HfNb2N in P4/nmm, under biaxial strain of +3% in the (001) plane by PBEsol (remark: without LO-TO splitting) => ω_max(Γ) 584 cm⁻¹
HfAgNiCu in Pmmm by r²SCAN => volumetric mass density 11.30 g/cc, mean NN distance 2.625 Å, cell length a 3.084 Å, cell length b 4.250 Å, unit-cell edge length c 4.582 Å, mean Ag-site bond distance (CN = 12) 2.831 Å
Ti2Mo2C3 in C2/m by r²SCAN (remark: without LO-TO splitting) => ω_max(Γ) 725 cm⁻¹
Sr2PtH4 in I4/mmm, under biaxial strain of -2% in the (001) plane by vdW-DF3-opt1 (remark: without LO-TO splitting) => ω_max(Γ) 1983 cm⁻¹
TiCu2Sn in P4/mmm, lattice fixed to that of TiCu2Ge by HSEsol => electronic density of states near the Fermi level (within about 0.2 eV) 0.307 states/eV per atom, average vF 5.986 10⁵ m/s
Cu3Au-type MnNi3, ε_[110] = -1%, uniaxial by MVS => net spin moment 1.40 μ_B/atom [experimental value: unstrained MnNi3 (Cu3Au type (L1_2), Pm-3m): saturation moment per atom 1.02 μB]
Ru3Ga in I4/mmm by LDA => formation energy per atom 0.02 eV atom⁻¹
RuIrPbO6 in P312, at 8 GPa by optB88-vdW => electronic density of states near the Fermi level (within about 0.2 eV) 0.620 states/eV per atom, near-EF spin polarization 21.72 %, maximum local spin moment 0.508 μB
stannite Cu2CdSnS4, under 6 GPa by PBEsol => softest optical mode frequency at q = 0 (negative if unstable) 44.53 cm⁻¹
ordered Mg0.25Cd0.75S0.5Se0.5 in R3m by TASK => calculated minimum vertical band gap 1.546 eV
ordered WSe1.5Te0.5 in P3m1, under biaxial strain of +3% in the (0001) plane by rVV10 => softest optical mode frequency at q = 0 (negative if unstable) 20.18 cm⁻¹
LaYCu2Ga6 in Amm2 by r2SCAN+SOC => volume 18.3 Å³/atom
Cs2MgH4 in I4/mmm by r2SCAN+D4 => formation energy per atom -0.37 eV atom⁻¹
HfSnO4 in Cmmm, -2.25% equibiaxial strain in (100), other strain components zero by r²SCAN => energy difference ΔE with respect to the unstrained lattice 25.98 meV per atom, half-trace of the in-plane stress tensor (compression negative) -15.41 GPa
RbCuO in I4/mmm by r²SCAN => cell length a 9.476 Å, unit-cell edge length c 5.822 Å, volumetric mass density 4.193 g/cc, mean NN distance 2.162 Å [experimental value: a = 9.541, c = 5.812 Å (diffraction)]
C54 TiSi2 in Fddd, +1.6% equibiaxial strain in (100), other strain components zero by PBEsol => λ 0.290, electron mean free path at 300 K 11.00 nm